| crystal | space group | system | theory | remark | result | experiment |
|---|---|---|---|---|---|---|
| Sr2TiMoO6 | I4/m, #87 | under biaxial strain of +2% in the (110) plane, other dimensions fixed | PBEsol | - | mean distance to the nearest neighbour 2.140 Å; shortest distance from Mo to its first shell of neighbours 1.963 Å; longest distance from Mo to its first shell of neighbours 1.995 Å | - |
| WC-type zirconium monotelluride | - | - | PET-OMAD-S (machine-learned potential) | - | volume 23 Å³ per atom | volume = 23.68 Å³/atom (diffraction) |
| HfSiO4 | P2 | - | PBEsol | - | mean distance from the Hf site to its 4 nearest neighbours 1.949 Å | - |
| Cu4GeP10 | R3m, #160 | - | MACE-MPA-0 (machine-learned potential) | - | formation energy -0.1 eV per atom | - |
| AgFeCrF6 | P42nm, #102 | - | PBE+U | - | calculated gap between filled and empty bands at the mesh's k-points, which can be wider than the band gap (0 if under 0.1 eV) 2.06 eV | - |
| YMn6Sn4Ge2 | P6/mmm, #191 | - | optB86b-vdW | - | calculated band gap 0.0 eV | - |
| rutile titanium dioxide | - | - | GFN1-xTB (tight binding) | - | bulk modulus 146 GPa | bulk modulus = 222 GPa (rutile, isothermal, K' fixed at 4, high-pressure compression) |
| lithium hexafluorostannate (Li2SnF6) | P-31m, #162 | - | r2SCAN | - | electron effective mass 0.79 electron masses | - |
| GeC7 | P-43m, #215 | - | PET-OMat-S (machine-learned potential) | - | Vickers hardness (empirical estimate) 43.34 GPa; longitudinal speed of sound in a polycrystal 12.39 km/s; transverse speed of sound in a polycrystal 7.979 km/s; elastic Debye temperature 1350 K | - |
| Sc2Y2Al3N7 | Cm, #8 | - | PW91 | - | hole mass (harmonic mean over directions) 0.469 m_e | - |
| SnZn3O4 | P3m1, #156 | - | PBE | - | formation energy -1.4 eV per atom | - |
| ordered Ge1.5Si1.5N4 | C2, #5 | under biaxial strain of +2.4% in the (010) plane, other dimensions fixed | PBE0@PBE | - | calculated band gap 4.4 eV | - |
| Fe3CoPd4Ni4 | Pmm2, #25 | +0.8% (001) biaxial strain | PBEsol | - | magnetic moment 1.2 μB per atom | - |
| hexagonal Ni2In | - | - | LDA | doubtful | density of states within about 0.2 eV of the Fermi level 0.614 states/eV per atom | - |
| BaSrHfPbO6 | Pmm2, #25 | - | r2SCAN | doubtful | hole mass (harmonic mean over directions) 1.303 m_e | - |
| Zr3GeO8 | Pmmm | +3% uniaxial strain along [010], other dimensions held | PET-MAD-S 1.6+D3(BJ) (machine-learned potential) | - | energy relative to the unstrained cell 13.73 meV/atom; uniaxial stress, positive in tension 11.71 GPa | - |